- rhombohedral KAlSbH in No. 160: AK13 mean high-frequency relative permittivity 5.266, polarization-averaged long-wavelength refractive index 2.295
- tetragonal AgIn<sub>5</sub>S<sub>8</sub> in No. 111: DFT-PBEsol (remark: doubtful) mean high-frequency relative permittivity 6.978, Tr(κ<sub>L</sub>)/3 at 300 K 2.769 W/mK, basal-plane (⊥ c) lattice thermal conductivity at T = 300 K 3.429 W/mK, c-axis component of the lattice thermal conductivity tensor at 300 K 1.451 W/mK, isotropic average of the lattice thermal conductivity tensor at 300 K in the absence of isotopic disorder 2.778 W/mK, polarization-averaged long-wavelength refractive index 2.642; vs experiment: AgIn5S8 (alloy, Fd-3m): thermal conductivity 2.6 W/(m K) (300 K, absolute steady-state method)
- tetragonal ordered Mg<sub>0.25</sub>Cd<sub>0.25</sub>Zn<sub>0.5</sub>S in No. 111: DFT-r2SCAN mean high-frequency relative permittivity 4.986, polarization-averaged long-wavelength refractive index 2.233, n<sub>e</sub> − n<sub>o</sub> -0.001
- monoclinic IrSiTe in No. 14: DFT-PBEsol (remark: doubtful) mean high-frequency relative permittivity 18.57, Tr(κ<sub>L</sub>)/3 at 300 K 28.54 W/mK, isotropic average of the lattice thermal conductivity tensor at 300 K in the absence of isotopic disorder 29.69 W/mK, polarization-averaged long-wavelength refractive index 4.309
- hexagonal calcium monoselenide in No. 194: DFT-PBEsol mean high-frequency relative permittivity 4.522, polarization-averaged long-wavelength refractive index 2.127, n<sub>e</sub> − n<sub>o</sub> 0.207; vs experiment: CaSe (B1, Fm-3m): refractive index 2.274 (at 589 nm); CaSe (rock-salt, Fm-3m): electronic permittivity 5.1
- K2GaCl5 in I4mm: r²SCAN+D3(BJ)-ATM mean high-frequency relative permittivity 2.539, polarization-averaged long-wavelength refractive index 1.593, n<sub>e</sub> − n<sub>o</sub> -0.058
- triclinic SrAs<sub>2</sub>Se<sub>2</sub>S<sub>2</sub> in No. 1: r²SCAN+D3(BJ)-ATM mean high-frequency relative permittivity 6.668, polarization-averaged long-wavelength refractive index 2.582
- trigonal potassium hexachlorotitanate(IV) in No. 164: DFT-r2SCAN mean high-frequency relative permittivity 3.260, polarization-averaged long-wavelength refractive index 1.806, n<sub>e</sub> − n<sub>o</sub> -0.020
- tetragonal Fr<sub>2</sub>NbSeCl<sub>5</sub> in No. 107: DFT-r2SCAN mean high-frequency relative permittivity 3.215, polarization-averaged long-wavelength refractive index 1.793
- orthorhombic ordered Cd<sub>0.5</sub>Mg<sub>0.5</sub>S<sub>0.5</sub>Te<sub>0.5</sub> in No. 25: DFT-PBEsol (remark: doubtful) mean high-frequency relative permittivity 6.229, polarization-averaged long-wavelength refractive index 2.496
- trigonal RaMgPH in No. 156, biaxially strained by +1% in the (0001) plane: AK13 mean high-frequency relative permittivity 5.612, polarization-averaged long-wavelength refractive index 2.369, n<sub>e</sub> − n<sub>o</sub> -0.080
- orthorhombic ordered Sr<sub>0.5</sub>Ca<sub>0.5</sub>PdO<sub>3</sub> in No. 38: DFT-r2SCAN (remark: doubtful) mean high-frequency relative permittivity 8.403, polarization-averaged long-wavelength refractive index 2.899
- trigonal LaYCu<sub>2</sub>S<sub>4</sub> in No. 164, biaxially strained by +0.75% in the (11-20) plane: DFT-PBEsol mean high-frequency relative permittivity 5.736, polarization-averaged long-wavelength refractive index 2.395
- trigonal BaSr<sub>2</sub>CaTa<sub>2</sub>O<sub>9</sub> in No. 164: DFT-r2SCAN mean high-frequency relative permittivity 4.075, polarization-averaged long-wavelength refractive index 2.019, n<sub>e</sub> − n<sub>o</sub> -0.035
- Be2SnGeP2As2 in C2: DFT-PBEsol (remark: doubtful) mean high-frequency relative permittivity 12.29, polarization-averaged long-wavelength refractive index 3.505
- ZnHfO3 in Pnma: r²SCAN+D3(BJ) mean high-frequency relative permittivity 4.596, polarization-averaged long-wavelength refractive index 2.144
- monoclinic ordered Mg<sub>0.5</sub>Zn<sub>0.5</sub>Se<sub>0.75</sub>S<sub>0.25</sub> in No. 7: DFT-r2SCAN mean high-frequency relative permittivity 4.982, polarization-averaged long-wavelength refractive index 2.232
- trigonal CsScCdBr<sub>6</sub> in No. 149, at the lattice parameters of CsScCdCl<sub>6</sub>: GAM mean high-frequency relative permittivity 3.487, polarization-averaged long-wavelength refractive index 1.867, n<sub>e</sub> − n<sub>o</sub> -0.130
- monoclinic SnSi<sub>3</sub>GeO<sub>9</sub> in No. 5: DFT-PBEsol mean high-frequency relative permittivity 3.647, polarization-averaged long-wavelength refractive index 1.910
- rhombohedral Sr<sub>3</sub>Zn<sub>3</sub>Bi<sub>2</sub>AsH<sub>3</sub> in No. 146: DFT-PBEsol (remark: doubtful) mean high-frequency relative permittivity 13.10, polarization-averaged long-wavelength refractive index 3.619
- monoclinic CsNaZnO<sub>2</sub> in No. 15: DFT-r2SCAN mean high-frequency relative permittivity 3.488, polarization-averaged long-wavelength refractive index 1.868
- tetragonal TaSbO<sub>5</sub> in No. 85: DFT-PBEsol mean high-frequency relative permittivity 4.928, polarization-averaged long-wavelength refractive index 2.220, n<sub>e</sub> − n<sub>o</sub> 0.044
- monoclinic Ca<sub>3</sub>Ga<sub>2</sub>As<sub>4</sub> in No. 15: DFT-r2SCAN (remark: doubtful) mean high-frequency relative permittivity 9.718, polarization-averaged long-wavelength refractive index 3.117
- cubic magnesium hexafluorostannate in No. 225: DFT (LDA) mean high-frequency relative permittivity 1.972, polarization-averaged long-wavelength refractive index 1.404, n<sub>e</sub> − n<sub>o</sub> 0.000
- Al4SiGe3P4 in Cm: DFT-PBEsol (remark: doubtful) mean high-frequency relative permittivity 11.11, polarization-averaged long-wavelength refractive index 3.333
- monoclinic MgCdZnSe<sub>3</sub> in No. 8: DFT-PBEsol (remark: doubtful) mean high-frequency relative permittivity 6.445, Tr(κ<sub>L</sub>)/3 at 300 K 5.977 W/mK, isotropic average of the lattice thermal conductivity tensor at 300 K in the absence of isotopic disorder 6.135 W/mK, polarization-averaged long-wavelength refractive index 2.539
- triclinic ordered LiTe<sub>0.25</sub>S<sub>0.75</sub> in No. 1: r²SCAN+D3(BJ)-ATM mean high-frequency relative permittivity 5.559, polarization-averaged long-wavelength refractive index 2.358
- hexagonal BaCdOPo in No. 186, biaxially strained by +1.5% in the (10-10) plane: DFT-PBEsol (remark: doubtful) mean high-frequency relative permittivity 7.793, polarization-averaged long-wavelength refractive index 2.792
- tetragonal ordered In<sub>0.25</sub>Ga<sub>0.25</sub>Al<sub>0.5</sub>P in No. 82: BLYP mean high-frequency relative permittivity 9.523, polarization-averaged long-wavelength refractive index 3.086
- rhombohedral AgGeP in No. 160: DFT-PBEsol (remark: doubtful) mean high-frequency relative permittivity 13.55, polarization-averaged long-wavelength refractive index 3.682
- trigonal NaZr<sub>2</sub>N<sub>3</sub> in No. 164: DFT-r2SCAN mean high-frequency relative permittivity 7.304, polarization-averaged long-wavelength refractive index 2.703, n<sub>e</sub> − n<sub>o</sub> -0.776
- monoclinic ordered Rb<sub>0.25</sub>K<sub>0.25</sub>Na<sub>0.5</sub>Mg<sub>0.25</sub>Zn<sub>0.75</sub>P in No. 8: DFT-r2SCAN (remark: doubtful) mean high-frequency relative permittivity 7.015, polarization-averaged long-wavelength refractive index 2.648